DFT results

Task: estimate the PBE result for monoclinic HfNbV2O8 (space group C2/m) (-1.2% isotropic strain within the (100) plane).
Answer: longest distance from Nb to its first shell of neighbours 2.029 Å and strain normal to the (100) plane 1.673 %

Q: What does PBE give for Ti2CN (space group Cm) (remark: doubtful: it includes the strain energy of another functional's geometry)?
A: The energy relative to the C2/m order is 4.190 meV/atom.

Task: estimate the PBE result for Mg2CdFeO4 (space group P4/mmm) (at 2.5 GPa).
Answer: calculated band gap 0.0 eV

In the lab, Ni (Fm-3m) shows a Debye temperature of 375 K (coarse-grained).
Task: estimate the revTPSS result for gamma-nickel.
Answer: elastic Debye temperature 532.0 K

Task: estimate the LDA result for tetragonal Sr2ZrHfO6 (space group I4/m).
Answer: calculated smallest direct gap 3.861 eV

Task: estimate the PET-MAD-S 1.6 (machine-learned potential) result for monoclinic ZrWSe4 (space group Pc).
Answer: bulk modulus 90 GPa

Task: estimate the PBE+D3(BJ) result for monoclinic ordered W0.5Mo0.5S2 (space group Pm) (-1% isotropic strain within the (001) plane) (remark: without LO-TO splitting).
Answer: top optical phonon 456 cm-1

Q: What does PBE give for luzonite-type In3GaAs4 (space group P-43m) (remark: doubtful: it includes the strain energy of another functional's geometry)?
A: The energy of formation is -0.3 eV/atom.

Q: What does PBE give for orthorhombic ordered Ga0.5Sc0.5N (space group Pmc21) (lattice parameters set to GaAlN2 values)?
A: The mean distance to the nearest neighbour is 1.902 Å and the mean distance from the Sc site to its 4 nearest neighbours is 1.998 Å.

Q: What does HSE06@PBE give for a 2D sheet of zinc chloride?
A: The electron affinity is 3.0 eV.

Q: What does RPBE give for monoclinic ordered TiSi0.5Ge0.5 (space group C2/m)?
A: The energy of formation is -0.5 eV/atom.

Experiment gives Hf0.5Ti0.5O2 (orthorhombic, Pbcn) an optical gap of 3.42 eV (film, as deposited, indirect allowed transition, XPS Hf:Ti 0.48:0.52, optical absorption).
Q: What does PBE give for monoclinic ordered Hf0.5Ti0.5O2 (space group Cm) (-2% uniaxial deformation along [010])?
A: The calculated band gap is 3.1 eV.

Task: estimate the EAM (force field) result for orthorhombic TaW4Mo3 (space group Cmmm) (+2% uniaxial deformation along [010]).
Answer: energy relative to the unstrained cell 6.808 meV/atom and uniaxial stress, positive in tension 6.832 GPa

Q: What does HSE06 give for trigonal Pb2MgS2Se (space group P3m1)?
A: The calculated band gap is 0.9 eV.

Task: estimate the PBE+D3(BJ) result for PdPt3Te4 (space group Cm) (-1% biaxial strain in the (010) plane).
Answer: volume 22 Å³/atom

In experiments on unstrained Cd0.5Zn0.5Se (alloy, F-43m), the band gap is 2.1 eV (experimental value quoted from Adachi's 2009 compilation).
Q: What does B3PW91 give for trigonal ordered Cd0.5Zn0.5Se (space group P3m1) (-0.5% isotropic strain within the (0001) plane)?
A: The calculated band gap is 1.9 eV.

Q: What does PBE give for hexagonal BiAlO3 (space group P63/mmc)?
A: The hole mass (harmonic mean over directions) is 1.266 m_e.

Q: What does r2SCAN give for tetragonal Zr3Ti3In2C2 (space group P-4m2) ((001) biaxial strain, ε∥ = +2.25%, ε⊥ = 0)?
A: The density of states within about 0.2 eV of the Fermi level is 0.672 states/eV per atom.

Q: What does PBE give for Ca2Ni6P5 (space group I4/mmm)?
A: The largest spin moment on one atom is 0.000 μB.

Q: What does PBE give for Ba3SrZr2Nb2O12 (space group I4mm) (+1% uniaxial strain along [001])?
A: The density of states within about 0.4 eV of the Fermi level is 0.198 states/eV per atom.

Q: What does PBE give for cubic K2Fe21C6 (space group Fm-3m)?
A: The net moment is 1.5 μB/atom.

Task: estimate the PET-OMAD-S (machine-learned potential) result for monoclinic HfTi3Si2Ge2 (space group Pm) (+2% uniaxial deformation along [100]).
Answer: energy relative to the unstrained cell 4.521 meV/atom and uniaxial stress, positive in tension 4.516 GPa

Q: What does optB88-vdW give for monoclinic aluminum monoselenide (space group C2/m)?
A: The mean electron mass is 0.44 m_e.

Q: What does PBEsol give for monoclinic lithium iridate (space group C2/m)?
A: The lattice constant a is 9.883 Å, the lattice constant b is 5.973 Å, the lattice constant c is 5.254 Å, the density is 5.526 g/cm³, the mean distance to the nearest neighbour is 1.874 Å and the β of the conventional cell is 100.0 °.